Simulation summary

Within r²SCAN+rVV10, hexagonal Th3ScSb5 (space group No. 193) is found to have a net spin moment of 0.00 Bohr magnetons per atom.

Within DFT-r2SCAN, monoclinic AgMnVO4 (space group No. 7) is found to have a net spin moment of 0.00 Bohr magnetons per atom.

Within DFT-r2SCAN, Lu3AlO6 (space group Cmc21) is found to have a net spin moment of 0.00 Bohr magnetons per atom.

cubic Tm3Mg5Ir8 (space group No. 221) was studied in DFT-r2SCAN (remark: 4f moments left out), where its net spin moment equals 0.00 Bohr magnetons per atom.

As2SeS2 (space group Pmn21) was studied in r²SCAN+rVV10, where its net spin moment equals 0.00 Bohr magnetons per atom.

Within DFT-r2SCAN, tetragonal CsPt2P (space group No. 129) is found to have a net spin moment of 0.00 Bohr magnetons per atom.

rhombohedral Pb2AlSbO6 (space group No. 146) was studied in r²SCAN+rVV10, where its net spin moment equals 0.00 Bohr magnetons per atom.

Within DFT-r2SCAN, tetragonal Zr4SiP (space group No. 97) is found to have a net spin moment of 0.00 Bohr magnetons per atom.

Within r²SCAN+rVV10, Na2GdI5 (space group C2/m) is found to have a net spin moment of 0.00 Bohr magnetons per atom.

Within DFT-r2SCAN, Li8Fe3N6 (space group C2/c) is found to have a net spin moment of 0.00 Bohr magnetons per atom.

Within DFT-PBE, Ba2Ca(BO3)2 (space group C2/m) is found to have a net spin moment of 0.00 Bohr magnetons per atom.

Within DFT-r2SCAN, cubic AcAg3(PO4)3 (space group No. 226) is found to have a net spin moment of 0.00 Bohr magnetons per atom.

Experiment gives CrSbSe3 (Pnma) a saturation moment per atom of 0.6 μB (polycrystal, saturation magnetisation by VSM at 1.8 K). Within r²SCAN+rVV10, orthorhombic CrSbSe3 (space group No. 62) is found to have a net spin moment of 0.60 Bohr magnetons per atom.

NiMnBr4 (space group P21212) was studied in r²SCAN+U+rVV10, where its net spin moment equals 0.00 Bohr magnetons per atom.

orthorhombic Na2Mn3S4 (space group No. 72) was studied in r²SCAN+rVV10, where its net spin moment equals 0.00 Bohr magnetons per atom.

Within DFT-PBE, orthorhombic CsCr2NS2 (space group No. 25) is found to have a net spin moment of 0.00 Bohr magnetons per atom.